## antifluorite rubidium telluride
PBE results
formation energy: -1.0 eV per atom

## TaRuNiAl [P4mm]
r²SCAN results
formation energy: -0.5 eV per atom

## barium disilicide (BaSi2) [R-3m, no. 166]
PBEsol results
formation energy: -0.3 eV per atom
expt.: BaSi2 (Pnma): formation enthalpy -140 kJ/mol (powder, Knudsen effusion vapour pressures)

## lithium cyanamide (Li2CN2) [I4/mmm, no. 139]
PET-OMat-S (machine-learned potential) results
formation energy: -0.8 eV per atom

## B1 hafnium carbide
RPBE results
formation energy: -1.0 eV per atom
expt.: formation enthalpy -52.3 kcal/mol (298 K)

## In2N4ScY [P4mm, no. 99]
SCAN results
remark: doubtful: it includes the strain energy of another functional's geometry
formation energy: -1.0 eV per atom

## TaAl5 [P6322]
LDA results
formation energy: -0.2 eV per atom

## CNb2S MAX phase [P63/mmc, no. 194]
PBEsol results
formation energy: -0.9 eV per atom

## CaAl2Si2 [P-3m1]
PET-OMAD-S (machine-learned potential) results
formation energy: -0.3 eV per atom

## BaGeHSc [P-6m2, no. 187]
LDA results
formation energy: -0.6 eV per atom

## Al5Ti2W [P4/mmm, no. 123]
r²SCAN results
formation energy: -0.3 eV per atom

## purple plague (AuAl2) [Fm-3m]
r²SCAN results
formation energy: -0.5 eV per atom
expt.: formation enthalpy -30.2 kcal/mol (298 K)

## K2CaF4 [I4/mmm]
PBEsol results
formation energy: -3.2 eV per atom

## CTiW [R3m, no. 160]
PBE results
formation energy: -0.4 eV per atom

## Heusler Ga2IrLi
PBEsol results
formation energy: -0.5 eV per atom

## Al2CNNb4 [P-3m1, no. 164]
PBE results
formation energy: -0.6 eV per atom

## LiZn3 [P63/mmc, no. 194]
PBEsol results
formation energy: -0.2 eV per atom

## B11 AuTi
r²SCAN results
formation energy: -0.5 eV per atom

## Hf2CuAl [P4/mmm]
r²SCAN results
formation energy: -0.2 eV per atom

## NbIr [P4/mmm]
r²SCAN results
remark: doubtful: it includes the strain energy of another functional's geometry
formation energy: -0.5 eV per atom

## H-phase AlNTi2
PET-OMAD-S (machine-learned potential) results
formation energy: -1.3 eV per atom

## Sn4Sb3As [Pm-3m]
PBEsol results
formation energy: 0.0 eV per atom

## D022 titanium trialuminide
PET-OMat-S (machine-learned potential) results
formation energy: -0.4 eV per atom
expt.: formation enthalpy -35 kcal/mol (298 K)

## MoP3TaTi [P3m1, no. 156]
r²SCAN results
formation energy: -1.0 eV per atom

## PtRuTa2 [I4/mmm, no. 139]
PBEsol results
formation energy: -0.5 eV per atom

## IrRuSi2 [P4/mmm, no. 123]
r²SCAN results
formation energy: -0.4 eV per atom

## N2ScZr [P4/mmm, no. 123], 1/1 superlattice
PBEsol results
formation energy: -2.1 eV per atom

## Cu3Ni3Sn2 [P-6m2, no. 187]
AM05 results
formation energy: -0.1 eV per atom

## BaH2V2 [P-3m1, no. 164]
PBEsol results
formation energy: 0.4 eV per atom

## CMoZr [I41md, no. 109]
revPBE results
remark: doubtful: it includes the strain energy of another functional's geometry
formation energy: -0.3 eV per atom

## Ru2TaTi [P4/mmm, no. 123]
TPSS results
remark: doubtful: it includes the strain energy of another functional's geometry
formation energy: -0.5 eV per atom

## CMoNTa [P3m1, no. 156]
SevenNet-l3i5 (machine-learned potential) results
formation energy: -0.3 eV per atom